DFT results

Calculations on MgZnW2O8 (P2) (ε_biax = +3% in the (001) plane, all other strains zero) with PBE yield a CBM effective mass of 1.53 mₑ.

Calculations on FeCoPtPd (Pmmm) with MACE-MPA-0 (machine-learned potential) yield a volume of 13.8 Å^3/atom.

Calculations on CoIn2F8 (P2_1/c) with PBE+U yield a volume of 14.0 Å^3/atom.

Calculations on SiC (P-6m2) with rev-vdW-DF2 yield a volume of 13.8 Å^3/atom. In the lab, SiC (24-layer polytype, R3m) shows a volume of 10.37 Å³/atom (diffraction).

Calculations on Cd7S3Se2Te2 (Imm2) ((010) biaxial strain, ε = -0.5%) with Stillinger-Weber (force field) yield a volume of 27.9 Å^3/atom.

Calculations on SrAl2HfO6 (I-42m) with AM05 yield a CBM effective mass of 1.16 mₑ.

With PBE, we obtain for CdSiNSb (P3m1) (under uniaxial strain of +0.75% in the [1-100] direction) a volume of 21.8 Å^3/atom.

With PBE, we obtain for Ga7P4As2Sb (R3m) (under uniaxial strain of +0.75% in the [0001] direction) an a of 4.008 angstrom, a lattice constant c of 69.46 angstrom, a crystal density of 4.556 g cm⁻³, a mean NN distance of 2.428 angstrom, a shortest bond length from Sb to its first coordination sphere of 2.574 angstrom and a longest Sb bond length in the first coordination shell of 2.691 angstrom.

Calculations on TiWO5 (Amm2) (+4.5% uniaxial strain along [001], other dimensions held) with PBE yield a calculated band gap E_g of 0.00 eV.

Calculations on Pb2ZrSnO6 (Amm2) with MACE-MPA-0+D3(BJ) (machine-learned potential) yield a formation energy of -2.13 eV atom⁻¹.

With PET-OMAD-S (machine-learned potential), we obtain for ScAlBi2 (R-3m) a bulk elastic modulus of 57 GPa.

Calculations on RhIrO4 (Cmmm) (under uniaxial strain of +1.6% in the [001] direction) with r²SCAN yield a N(E) within ~0.2 eV of E_F of 0.502 states/eV per atom.

With HSE06@PBE, we obtain for an atomically thin sheet of BiSb5Se9 (+1.6% in-plane uniaxial strain perpendicular to the shortest lattice vector) a calculated minimum direct band gap of 1.245 eV.

Calculations on PtPd2RuSi4 (Pm) with SevenNet-l3i5 (machine-learned potential) yield a formation energy of -0.61 eV atom⁻¹.

Calculations on WMoS4 (Pm) (+1.5% biaxial strain in the (001) plane) with PBE+D3(BJ) yield a longest Mo bond length in the first coordination shell of 2.419 angstrom and a strain component in the direction normal to (001) of -0.751 %.

With MACE-MPA-0 (machine-learned potential), we obtain for PtPd2CoSi4 (Pm) a bulk elastic modulus of 162 GPa.

Calculations on delta′-Ti2N with PBE yield a volume of 12.7 Å^3/atom. In the lab, Ti2N (I41/amd) shows a volume of 12.58 Å³/atom (diffraction).

With HSE03, we obtain for Al2TeSe (R3m) a calculated band gap E_g of 1.43 eV.

Calculations on W2SSeTe2 (P3m1) (at 0.5 GPa) with LDA yield a m_h* (harmonic average over directions) of 0.943 mₑ.

With optB88-vdW, we obtain for hexagonal BN (under uniaxial strain of -3% in the [1-100] direction) a volume of 8.8 Å^3/atom. As measured, unstrained BN (P63/mmc) has a volume of 9.04 Å³/atom (diffraction).

Calculations on LaTl2 (P6_3/mmc) with PBEsol yield a formation energy of -0.38 eV atom⁻¹.

Calculations on NaLiBa6N2 (P-6m2) with MACE-MPA-0 (machine-learned potential) yield an arithmetic mean of the Voigt and Reuss shear moduli of 5.92 GPa, an E_VRH of 14.82 GPa, an elastic tensor component C11 of 17.33 GPa, an elastic tensor component C12 of 5.98 GPa, an elastic tensor component C13 of 1.21 GPa and an elastic tensor component C33 of 41.29 GPa.

With SevenNet-0 (machine-learned potential), we obtain for paraelectric LiNbO3 a formation energy of -2.48 eV atom⁻¹. Experiment gives LiNbO3 (hexagonal, R3c) a formation enthalpy of -1365.2 kJ/mol (298 K).

With PBEsol, we obtain for Ir3PdGeSi3 (Pm) a formation energy of -0.66 eV atom⁻¹.